Simulation summary

PtSe₂ (platinum selenide) [P3̄m1, #164]; DFT (PBEsol); volume 19.8 Å³ per atom [experiment: volume = 20.18 Å³/atom (diffraction)]
SrBi2O6 [P-31m]; rev-vdW-DF2; volume 16.2 Å³ per atom [experiment: volume = 15.77 Å³/atom (diffraction)]
Dy-211 (BaDy₂CuO₅); DFT (PBEsol); volume 13.4 Å³ per atom [experiment: volume = 13.81 Å³/atom (diffraction)]
PbVO₃Cl [Pnma, #62]; HSE06+D3; volume 15.6 Å³ per atom